Simulation summary

Br6NaRbTe in P312, No. 149; PBEsol; volume per atom 38.2 Å³/atom
Ca2NiPdZn in Imm2, No. 44; PET-MAD-S 1.6 (machine-learned potential) (remark: without LO-TO splitting); highest phonon wavenumber at q = 0 (without LO–TO splitting) 211 cm⁻¹
rutile HfO2 in P4_2/mnm, No. 136, +1% equibiaxial strain in (001); HSEsol; calculated lowest direct band-gap energy E_dir 5.404 eV [lab value: unstrained HfO2 (monoclinic, P21/c): smallest direct gap 5.61 eV (powder, 300 K, diffuse reflectance)]
ZnTlAlSe3Te in P1; r²SCAN; lowest Γ-point phonon frequency excluding acoustic modes (imaginary reported as negative) 56.26 cm⁻¹